crystal, space group, case, theory, remark, result, experiment
MoO3-II, "P21/m, No. 11", -, HSE06@PBE, -, calculated smallest direct gap 4.277 eV, "MoO3 (orthorhombic alpha-MoO3, Pnma): smallest direct gap 3.2 eV (nanostructure, diffuse reflectance spectroscopy)"
Fe2CoPt, Pmm2, +0.8% biaxial strain in the (001) plane, EAM (force field), doubtful: it relaxed to a cell whose proportions differ from the given one's by over 8%, cell volume per atom 11.7 Å³/atom, -
ordered LiGa0.5Al0.5O2, "C2/m, No. 12", +3% biaxial strain in the (010) plane, PET-OMAD-S+D3(BJ) (machine-learned potential), -, cell volume per atom 8.6 Å³/atom, -
ordered GaSe0.5S0.5, -, ultrathin sheet, DFT (PBE), -, lowest optical-branch frequency at the BZ center (negative for an imaginary mode) 33.05 cm^-1, -
γ-AlTi, "P4/mmm, No. 123", +1.2% biaxial strain in the (100) plane, DFT (PBEsol), -, c 4.089 Å; crystal density 3.880 g/cm^3; ⟨d_NN⟩ 2.771 Å; shortest bond length from Ti to its first coordination sphere 2.771 Å; maximum first-shell bond length around titanium 2.846 Å; strain perpendicular to the (100) plane -0.789 %, "AlTi (tetragonal P4/mmm): a = 2.826, c = 4.074 Å (phase in multiphase Dy-doped Ti-Al alloy, XRD Rietveld refinement); unstrained AlTi (γ, P4/mmm): density 3.83 g/cm³"
NbHf4CrN6, "P-3m1, No. 164", -1.2% uniaxial strain along [0001], r2SCAN+rVV10, -, total magnetic moment per atom 0.15 μB/atom, -
Sn2ReMoS8, "P3m1, No. 156", -2.4% uniaxial strain along [11-20], rev-vdW-DF2, -, DOS near E_F (about ±0.4 eV) 0.244 states/eV per atom, -
cubic ZrO2, "Fm-3m, No. 225", -, HSE06 hybrid DFT, -, calculated electronic band gap 5.07 eV, "band gap 5.8 eV (cubic fluorite, indirect)"
ZrHfSnPbO6, "F-43m, No. 216", -, SevenNet-0 (machine-learned potential), -, cell volume per atom 14.6 Å³/atom, -
AlPtMo6, "Pm-3, No. 200", -, PET-OMat-S (machine-learned potential), -, bulk modulus 219 GPa, -
MnNaAs, "P4/nmm, No. 129", -, PET-OMat-S (machine-learned potential), not the ground state, cell volume per atom 18.6 Å³/atom, volume 20.87 Å³/atom (diffraction)
stannite-type SnZnAg2S4, -, +1.6% biaxial strain in the (100) plane, PBEsol+D3(BJ), -, calculated smallest direct gap 0.239 eV, -
K2TaNbO6, Pmm2, -, HSE06@PBE, -, calculated electronic band gap 3.79 eV, KTa0.5Nb0.5O3 (alloy): band gap 3.6 eV
Ge2ScSbTe5, "R3m, No. 160", -, rev-vdW-DF2, -, crystal density 5.848 g/cm^3; ⟨d_NN⟩ 2.884 Å; lattice parameter a 4.184 Å; c 53.37 Å; mean distance d_avg of the 6 nearest atoms from the Sc site 2.944 Å, -
TaWS3Se, P3m1, -, MACE-MPA-0 (machine-learned potential), doubtful: it includes the strain energy of another functional's geometry, E_f -0.83 eV per atom, -
WNbS2Se2, -, "ultrathin sheet, +1.5% biaxial strain in its plane", DFT-LDA, doubtful, work function φ 5.55 eV, -
CsCl-type RuSi, Pm-3m, +1.2% shear strain between [001] and [110], DFT-LDA, doubtful, DOS near E_F (about ±0.2 eV) 0.130 states/eV per atom, -
In3GaSe3S, P3m1, -2.4% biaxial strain in the (0001) plane, PBE+D3(BJ), -, calculated electronic band gap 0.91 eV, -
MoSiC2, "P3m1, No. 156", "+2.4% biaxial strain in the (0001) plane, other dimensions held", PET-OMat-S (machine-learned potential), -, ΔE vs. the undeformed cell 16.71 meV atom⁻¹; average of the two in-plane principal stresses (tension taken as positive) 8.835 GPa, -
HfCl4, P2/c, -0.5% uniaxial strain along [001], PBE+D3(BJ), -, calculated electronic band gap 3.87 eV, -
BiSbSe3, -, "ultrathin sheet, +0.75% biaxial strain in its plane", DFT (PBEsol), -, lowest optical-branch frequency at the BZ center (negative for an imaginary mode) 44.78 cm^-1, -
SnSi5C6, "P3m1, No. 156", -, PET-OMat-S (machine-learned potential), -, cell volume per atom 11.4 Å³/atom, -
CrHfCN, "P3m1, No. 156", -, PET-OMat-S (machine-learned potential), -, E_f -0.51 eV per atom, -
WZrC, "P3m1, No. 156", "-2.25% biaxial strain in the (11-20) plane, other dimensions held", r2SCAN meta-GGA, -, DOS near E_F (about ±0.2 eV) 0.366 states/eV per atom; average electron speed at the Fermi level 2.383 10⁵ m/s; ΔE vs. the undeformed cell 27.43 meV atom⁻¹; average of the two in-plane principal stresses (tension taken as positive) -14.05 GPa, -